1. wolframite-type MgWO$_{4}$ (#13), (001) plane strained biaxially by +2%: optB88-vdW computed E$_{g}$ 3.47 eV; vs experimental value: unstrained MgWO4 (wolframite, monoclinic, P2/c): band gap = 4.06 eV